## CoNiSi4 (P4/mmm), +2% uniaxial strain along [001], other dimensions held
PET-OMat-S (machine-learned potential) results
wavenumber of the lowest-lying optical phonon at the Brillouin zone centre (negative if imaginary): 160.8 cm-1

## Ta5NbSb2 (P-4m2)
DFT-PBE results
V/N: 18.6 A^3/atom

## Li4H3O3I (P21/m), on the lattice of Li4H3O3Br
DFT-PBE results
remark: without LO-TO splitting
ω_max(Γ): 3658 cm-1

## monoclinic As1 Ga1 In1 Sb1 (Cm)
vdW-DF-cx results
ΔHf: -0.12 eV/atom

## TiRuPd2Si8 (Cmmm), at 12 GPa
DFT-PBEsol results
a-axis length: 6.755 Å
b lattice parameter: 13.85 Å
unit-cell parameter c: 3.652 Å
crystallographic density Dx: 5.702 g/cm^3
nearest-neighbor distance averaged over all atoms: 2.445 Å
Pd-site bond length averaged over the 8 nearest neighbours: 2.465 Å

## tetragonal In4 La3 Li1 (I4mm)
SevenNet-0 (machine-learned potential) results
ΔHf: -0.50 eV/atom

## orthorhombic Al2 In1 N5 Sc2 (Immm), +1.5% uniaxial deformation along [100]
DFT (r2SCAN) results
a-axis length: 3.140 Å
b lattice parameter: 4.412 Å
unit-cell parameter c: 15.40 Å
crystallographic density Dx: 5.116 g/cm^3
nearest-neighbor distance averaged over all atoms: 2.135 Å
distance from scandium to the closest atom in its first coordination shell: 2.144 Å

## rhombohedral B6 N5 Sb1 (R32)
rVV10 results
wavenumber of the lowest-lying optical phonon at the Brillouin zone centre (negative if imaginary): -218.4 cm-1

## monoclinic Hf1 O4 W1 (Pc), shear strain of +2.25% between the [001] and [010] directions
DFT (r2SCAN) results
E_strained − E_unstrained: 2.112 meV/atom
shear stress τ: 2.776 GPa

## beta-Si3N4 (P63/m)
DFT-PBEsol results
computed E_gap: 4.17 eV
experimental value: Si3N4 (amorphous): band gap = 5.0 eV (298 K)

## rhombohedral C2 Hf1 Si1 (R3m)
DFT (r2SCAN) results
remark: without LO-TO splitting
ω_max(Γ): 789 cm-1

## monoclinic Al1 Ga3 In2 P6 (Cm), -1.5% uniaxial deformation along [010]
PBE0@PBE results
computed E_gap: 2.70 eV

## rhombohedral Li1 Na1 Nb2 O6 (R32)
DFT-PBE results
V/N: 11.5 A^3/atom

## rhombohedral In1 N4 Sc1 Y2 (R3m)
DFT-PBEsol results
electron band mass: 0.38 m0

## orthorhombic Co1 Hf1 Ir1 Si2 (Cmme)
DFT (r2SCAN) results
net magnetic moment μ: 0.09 μB per atom

## tetragonal Al2 Ba1 O6 Sn1 (P4/mmm), at 1.5 GPa
DFT (r2SCAN) results
a-axis length: 3.791 Å
unit-cell parameter c: 7.360 Å
crystallographic density Dx: 6.373 g/cm^3
nearest-neighbor distance averaged over all atoms: 2.000 Å
Sn-site bond length averaged over the 12 nearest neighbours: 2.545 Å

## cubic Ba1 Ca1 O6 Ta1 Y1 (F-43m)
DFT-PBE results
V/N: 15.0 A^3/atom

## trigonal Ga3 In1 S2 Se2 (P3m1), at 4 GPa
PBE+D4 results
electron band mass: 0.37 m0

## LaTiAl2O6 (I-42m)
DFT-PBEsol results
crystallographic density Dx: 5.617 g/cm^3
nearest-neighbor distance averaged over all atoms: 1.969 Å
a-axis length: 5.156 Å
unit-cell parameter c: 7.487 Å
Ti-site bond length averaged over the 12 nearest neighbours: 2.608 Å

## monoclinic Cu7 Zn1 (P2/m), (001) biaxial strain, ε = -0.8%
DFT-PBE results
a-axis length: 4.430 Å
b lattice parameter: 2.581 Å
unit-cell parameter c: 8.616 Å
crystallographic density Dx: 8.732 g/cm^3
nearest-neighbor distance averaged over all atoms: 2.560 Å
distance from copper to the closest atom in its first coordination shell: 2.556 Å

## tetragonal Cu1 Ir2 (I4/mmm)
WC results
density of electronic states g(E) within roughly 0.2 eV on either side of the Fermi level: 1.005 states/eV per atom
⟨vF⟩: 3.596 10⁵ m/s

## trigonal Ge1 O4 Si1 (P312)
LAK results
remark: doubtful: it includes the strain energy of another functional's geometry
ΔHf: -2.38 eV/atom

## PtPdSi2 (P21/m)
DFT (LDA) results
density of electronic states g(E) within roughly 0.2 eV on either side of the Fermi level: 0.234 states/eV per atom

## tetragonal Ge1 Se2 (I-42d)
PET-OMat-S (machine-learned potential) results
elastic constant C44: 14.09 GPa
ν (Hill average): 0.206
speed of sound (longitudinal, polycrystalline): 2.544 km s⁻¹
transverse sound velocity vt of the polycrystalline aggregate: 1.547 km s⁻¹
elastic Debye temperature θD: 163.9 K

## hexagonal Hf7 Nb2 (P-6m2)
DFT-PBE results
density of electronic states g(E) within roughly 0.2 eV on either side of the Fermi level: 1.011 states/eV per atom

## CdZnPt2F12 (P-1), -3% biaxial strain in the (001) plane
DFT-PBE results
a-axis length: 5.046 Å
b lattice parameter: 5.425 Å
unit-cell parameter c: 9.452 Å
crystallographic density Dx: 5.998 g/cm^3
nearest-neighbor distance averaged over all atoms: 1.987 Å
distance from cadmium to the closest atom in its first coordination shell: 2.250 Å

## monoclinic O4 Ti1 Zr1 (C2/m), (001) biaxial strain, ε = -1.5%
rigid-ion Morse (force field) results
E_strained − E_unstrained: 6.828 meV/atom
direction-averaged in-plane stress σip (positive for tension): -5.778 GPa

## simple cubic As
DFT-PBEsol results
density of electronic states g(E) within roughly 0.2 eV on either side of the Fermi level: 0.407 states/eV per atom
⟨vF⟩: 16.54 10⁵ m/s

## C36 TiCo2
SevenNet-l3i5 (machine-learned potential) results
V/N: 12.3 A^3/atom
experimental value: TiCo2 (Fd-3m): volume = 12.55 Å³/atom (diffraction)

## orthorhombic Ga2 N7 Sc3 Y2 (Imm2)
PET-MAD-S 1.6+D3(BJ) (machine-learned potential) results
remark: without LO-TO splitting
ω_max(Γ): 689 cm-1

## TiO2 (Fd-3m), +2.4% biaxial strain in the (001) plane
DFT-PBEsol results
remark: doubtful
hole conductivity effective mass (directional harmonic mean): 1.253 m0
experimental value: unstrained TiO2 (anatase, I41/amd): hole mass = 0.8 m_e (298 K)

## rhombohedral Al4 Ir1 Pt3 (R3), +2% uniaxial deformation along [0001]
DFT-PBE results
computed E_gap: 0.00 eV